When Co₅Ni (space group #65) (uniaxially strained by +0.8% along [100]) is calculated with DFT (LDA), the DOS within ~0.2 eV of EF is 1.183 states/eV per atom, the electron spin polarization in an energy window around EF is -71.82 % and the highest spin moment of any atom is 1.612 μB.

When C₅H₉NO₆S (space group #2) (uniaxially strained by +3% along [001]) is calculated with DFT (LDA), the calculated band gap Eg is 3.0 eV.

Measurements on unstrained RuSi (P213) find a band gap of 0.31 eV (activated resistivity). When FeSi-type RuSi (space group #198) ((111) in-plane biaxial strain of +0.75%) is calculated with rSCAN, the calculated direct gap Eg,dir is 0.398 eV.

When Hf₂Mn₃Ga (space group #166) (under an applied pressure of 20 GPa) is calculated with DFT-r2SCAN, the volume per atom is 13 Å^3/atom.

We ran WC on Rb₂KAs (space group #194) ((0001) in-plane biaxial strain of +0.5%) and found that its DOS within ~0.2 eV of EF is 0.641 states/eV per atom.

We ran DFT (LDA) on CaCoCuSi₂ (space group #119) (remark: doubtful: it includes the strain energy of another functional's geometry) and found that its enthalpy of formation is -0.5 eV/atom.

We ran DFT-PBEsol on PbHfN₂ (space group #129) and found that its me* is 0.19 m0.

When Fe₄Co₃Ni (space group #47) is calculated with PET-OMat-S (machine-learned potential), the enthalpy of formation is 0.0 eV/atom.

When Ba₃Ta₂O₃S₄ (space group #173) is calculated with DFT (LDA), the DOS within ~0.4 eV of EF is 0.300 states/eV per atom.

When Ti₃Ga₄ (space group #71) (uniaxially strained by +1% along [100]) is calculated with DFT-r2SCAN, the DOS within ~0.2 eV of EF is 0.493 states/eV per atom, the strain energy Es is 0.382 meV atom⁻¹ and the σ_uniaxial (tensile > 0) is 1.198 GPa.

When C14H10 (space group P21) (at 3 GPa) is calculated with non-SCC DFTB+LJ (tight binding) (remark: doubtful), the me* is 7.52 m0.

We ran PET-OMat-S (machine-learned potential) on Mg12Zn2In3Ga (space group P-6) (+2% biaxial strain in the (10-10) plane) and found that its strain energy Es is 3.904 meV atom⁻¹ and its mean biaxial stress (tension positive) is 1.403 GPa.